Direct gap: calculated and measured

### kappa-Ga2O3 (Pna21)
| source | value | notes |
|---|---|---|
| r2SCAN meta-GGA | 3.16 eV | calculated |
| DFT (PBEsol) | 2.34 eV | calculated |
| HSE06 hybrid DFT | 4.28 eV | calculated |
| expt. | 4.9 eV | smallest direct gap, ε (κ) |
| expt. | 5.0 eV | smallest direct gap, ε (κ) |

### CdIn2Se4 (P-42m)
| source | value | notes |
|---|---|---|
| HSE06 hybrid DFT | 1.82 eV | calculated |
| PBE0 | 2.47 eV | calculated |
| mBJ | 1.87 eV | calculated |
| expt. | 1.64 eV | smallest direct gap, α, optical absorption |

### BaTeO3 (P21/m)
| source | value | notes |
|---|---|---|
| GW (G₀W₀@r2SCAN) | 4.91 eV | calculated |
| DFT (PBE) | 2.73 eV | calculated |
| DFT (PBEsol) | 2.52 eV | calculated |
| expt. | 3.8 eV | smallest direct gap, powder, diffuse reflectance |

### rock-salt SrO
| source | value | notes |
|---|---|---|
| DFT (PBEsol) | 3.27 eV | calculated |
| r2SCAN meta-GGA | 3.88 eV | calculated |
| PBE0 | 5.63 eV | calculated |
| expt. | 5.79 eV | smallest direct gap, at X, at an unstated temperature, by optical measurements, on a single crystal |
| expt. | 5.79 eV | smallest direct gap, NaCl structure, 2 K, at X |

### ZrIrSb (F-43m)
| source | value | notes |
|---|---|---|
| DFT (PBEsol) | 1.80 eV | calculated |
| mBJ | 1.97 eV | calculated |
| r2SCAN meta-GGA | 2.05 eV | calculated |
| expt. | 1.9 eV | smallest direct gap, powder, diffuse reflectance |

### CuNb3O8 (P21/c)
| source | value | notes |
|---|---|---|
| DFT (PBE) | 0.87 eV | calculated |
| DFT-LDA | 0.89 eV | calculated |
| HSE06 hybrid DFT | 1.86 eV | calculated |
| expt. | 1.45 eV | smallest direct gap, powder, optical absorption edge |

### cubic perovskite KTaO3
| source | value | notes |
|---|---|---|
| mBJ | 4.22 eV | calculated |
| GW (G₀W₀@PBEsol) | 4.06 eV | calculated |
| DFT-LDA | 2.72 eV | calculated |
| expt. | 4.15 eV | smallest direct gap, 295 K, spectroscopic ellipsometry |
| expt. | 4.35 eV | smallest direct gap, single crystal, spectroscopic ellipsometry |

### BaTeO3 (P21/c)
| source | value | notes |
|---|---|---|
| HSE06 hybrid DFT | 5.08 eV | calculated |
| r2SCAN meta-GGA | 4.32 eV | calculated |
| r2SCAN+rVV10 | 4.23 eV | calculated |
| expt. | 4.3 eV | smallest direct gap, powder, diffuse reflectance |

### ZnIn2Te4 (I-4)
| source | value | notes |
|---|---|---|
| DFT (PBEsol) | 0.87 eV | calculated |
| r2SCAN meta-GGA | 1.33 eV | calculated |
| HSE06 hybrid DFT | 1.71 eV | calculated |
| expt. | 1.87 eV | smallest direct gap, reflectivity |

### Tl2TeS3 (Pnma)
| source | value | notes |
|---|---|---|
| r2SCAN+rVV10 | 1.59 eV | calculated |
| HSE06 hybrid DFT | 1.91 eV | calculated |
| expt. | 1.61 eV | smallest direct gap, UV/Vis/NIR absorption |

### BiSI (Pnma)
| source | value | notes |
|---|---|---|
| HSE06 hybrid DFT | 2.58 eV | calculated |
| DFT (PBE) | 1.91 eV | calculated |
| r2SCAN meta-GGA | 2.23 eV | calculated |
| expt. | 1.63 eV | smallest direct gap, room-temperature photoluminescence peak |

### NaSnAs (P63mc)
| source | value | notes |
|---|---|---|
| HSE06 hybrid DFT | 1.00 eV | calculated |
| r2SCAN meta-GGA | 0.85 eV | calculated |
| GW (G₀W₀@PBE) | 0.94 eV | calculated |
| expt. | 0.76 eV | smallest direct gap, powder, diffuse reflectance |

### TlInS2 (C2/c)
| source | value | notes |
|---|---|---|
| r2SCAN+rVV10 | 1.78 eV | calculated |
| r2SCAN meta-GGA | 1.78 eV | calculated |
| HSE06 hybrid DFT | 2.15 eV | calculated |
| expt. | 2.28 eV | smallest direct gap, monoclinic layered, 300 K, optical measurements |

### chalcopyrite ZnSiAs2 (I-42d)
| source | value | notes |
|---|---|---|
| DFT (PBEsol) | 1.03 eV | calculated |
| PBE0 | 2.42 eV | calculated |
| GW (G₀W₀@PBEsol) | 1.57 eV | calculated |
| expt. | 2.13 eV | smallest direct gap, chalcopyrite, 298 K |
| expt. | 2.12 eV | smallest direct gap, chalcopyrite, 300 K, A transition, pseudodirect material |

### CdGa2S4 (I-4)
| source | value | notes |
|---|---|---|
| HSE06+D3 | 3.44 eV | calculated |
| DFT-LDA | 2.17 eV | calculated |
| DFT (PBE) | 2.36 eV | calculated |
| expt. | 3.44 eV | smallest direct gap, direct, optical absorption |
| expt. | 3.25 eV | smallest direct gap, thiogallate, 300 K, forbidden transition, optical |

### Zn2Mo3O8 (P63mc)
| source | value | notes |
|---|---|---|
| DFT-LDA | 1.70 eV | calculated |
| DFT (PBE) | 1.70 eV | calculated |
| r2SCAN meta-GGA | 1.93 eV | calculated |
| expt. | 1.9 eV | smallest direct gap, single crystal, photoelectrochemical photocurrent spectrum |